DFT results

compound & space group & system & experiment & functional & remark & result \\
\hline
ordered Ca2NCl0.5I0.5 & R-3m & - & - & PET-OMat-S+D3(BJ) (machine-learned potential) & - & lowest optical phonon at the zone centre (negative if imaginary) 65.79 cm⁻¹ \\
Al5Ga2P6As & R3m & - & - & PBEsol & - & energy of formation -0.50 eV per atom \\
ordered TaW0.8Mo0.2 & P4/mmm & ε_[110] = +3%, uniaxial & - & PBEsol+DMFT & - & largest lasting moment of a d shell in the paramagnet 0.000 μB; largest instantaneous moment of a d shell 1.728 μB; mass enhancement of the quasiparticles 1.013 \\
AgCuPdSn & Pmmm & - & - & SG4 & - & volume 15.8 Å³ per atom \\
UPtGe & P-62m & - & - & HSE06 & - & net moment 0.78 μB per atom \\
Ba2LaSbO6 & Fm-3m & on the lattice of Ba2DySbO6 & - & HSE06 & - & theoretical band gap 6.03 eV \\
MoW6 & C2/m & - & - & EAM (force field) & - & volume 15.9 Å³ per atom \\
AuZnInSe3 & Cc & P1 ordering, 71% unlike pairs & - & r2SCAN0 & doubtful & theoretical band gap 1.03 eV \\
Ca3Sc3Sn2TaO14 & P321 & at 3 GPa & - & HSE06 & - & mean electron mass 0.55 electron masses \\
NbS3 & Cmcm & - & - & SG4 & doubtful: it includes the strain energy of another functional's geometry & energy of formation -0.84 eV per atom \\
ordered Fe3Si0.5Ge0.5 & P4/mmm & ferromagnetic configuration & - & PBEsol & - & lattice constant a 3.945 Å; lattice constant c 5.595 Å; density 8.309 g/cm³; mean distance to the nearest neighbour 2.410 Å \\
β-SrGeP2O8 & - & +2.4% equibiaxial strain in (001), other strain components zero & - & HSE06 & - & onset of strong absorption (10 per μm) 7.127 eV; reflectance at 589 nm 5.755 %; refractive index at 589 nm 1.631; extinction coefficient at 589 nm 0.000; refractive index at 193 nm 1.839; extinction coefficient at 193 nm 0.006 \\
Ti3Mo2C2N3 & R3m & under an applied pressure of 4 GPa & - & r²SCAN & - & volume 9.8 Å³ per atom \\
ZnO & R3m & -1% biaxial strain in the (10-10) plane & unstrained ZnO (P63mc): volume = 11.90 Å³/atom (293 K, diffraction) & CHGNet 0.3.0 (machine-learned potential) & - & volume 12.3 Å³ per atom \\
ordered Na2AuI2.5Cl0.5 & C2/m & - & - & AM05 & - & hole mass (harmonic mean over directions) 0.684 m_e \\
In2GeTe4 & I-4m2 & - & - & r²SCAN & - & volume 30.6 Å³ per atom \\
MnRu3 & Pmmn & (001) in-plane biaxial strain of +2.4% & - & TM & - & density of states within about 0.2 eV of the Fermi level 0.971 states/eV per atom \\
Zr5Sb & Cmmm & - & - & mBEEF & - & density of states within about 0.2 eV of the Fermi level 1.094 states/eV per atom \\
Ge3SSe3Te2 & P3m1 & (0001) in-plane biaxial strain of -1.2% & - & rev-vdW-DF2 & - & volume 23.5 Å³ per atom \\
Mg2MnN3 & P-1 & ε_[001] = -3%, uniaxial & - & HSE06 & - & net moment 0.00 μB per atom \\
ordered Sc0.5In0.5N & P3m1 & uniaxial strain ∥ [0001]: -3.6%, transverse dimensions constant & - & r2SCAN+rVV10 & - & hole mass (harmonic mean over directions) 0.608 m_e \\
Tl2AsBi & I-42d & - & - & BEEF-vdW & - & density of states within about 0.2 eV of the Fermi level 0.175 states/eV per atom \\
hexagonal Ge2Bi2Te5 & P-3m1 & - & - & LDA & - & mean electron mass 0.09 electron masses \\
Co2AgCu & R-3m & spins 90° spiral & - & PBEsol & - & mean distance to the nearest neighbour 2.520 Å \\
V2GaS4 & I41/amd & - & - & HSE06 & - & net moment 0.00 μB per atom \\
Cd3HgTe4 & Fmm2 & +1.5% uniaxial strain along [110] & Cd0.75Hg0.25Te (alloy, F-43m): optical gap = 1.15 eV (film, electrodeposited as x = 0.72, annealed at 300 C with Hg loss, optical absorption) & GW (G₀W₀@r2SCAN) & - & theoretical band gap 1.09 eV \\
Sc2ZrCo3 & P4/mmm & - & - & r²SCAN & doubtful & transverse speed of sound in a polycrystal 3.335 km/s; elastic Debye temperature 438.0 K \\
C26H8Br2F14N2O4 & P-1 & - & - & HSE06+D3(BJ) & - & bulk modulus 9 GPa \\
PdAgSn6 & R-3 & - & - & PBEsol & - & lowest optical phonon at the zone centre (negative if imaginary) 28.17 cm⁻¹ \\
Nb8Au & I4/mmm & +1% biaxial strain in the (001) plane & - & r²SCAN & - & lattice constant a 9.836 Å; lattice constant c 3.367 Å; density 9.586 g/cm³; mean distance to the nearest neighbour 2.840 Å; shortest distance from Nb to its first shell of neighbours 2.810 Å; longest distance from Nb to its first shell of neighbours 3.367 Å \\
Mg2Pt9Pd & P4/mmm & - & - & HSE06 & - & bulk modulus 222 GPa \\
C5H10CdN4O4S2 & P212121 & at 6 GPa & - & r2SCAN+D3(BJ) & doubtful & hole mass (harmonic mean over directions) 3.322 m_e \\